Compound & Symmetry & Functional & Magnetic moment [μ_B/atom] & lab value \\
\hline
W(PO₄)F & C2/c, monoclinic & r2SCAN+U & 0.0 & - \\
galaxite (MnAl₂O₄) & - & r2SCAN+U & 0.0 & - \\
AgMnCr4Se8 & F-43m & r2SCAN meta-GGA & 1.1 & - \\
Ag2MnSnTe4 & I-42m & r2SCAN+rVV10 & 0.0 & - \\
KCuUSe3 & Cmcm & r2SCAN+rVV10 & 0.3 & - \\
Ba₃CoNb₂O₉ & P3̄m1, trigonal & r2SCAN+U & 0.0 & saturation moment per atom = 0.1 μB (powder, in a saturating field, 0.5 K, SQUID magnetometry) \\
BaNp(PO4)2 & C2/c & r2SCAN meta-GGA & 0.0 & - \\
Ba₃NiO₄ & R3̄, rhombohedral & r2SCAN+U & 0.0 & - \\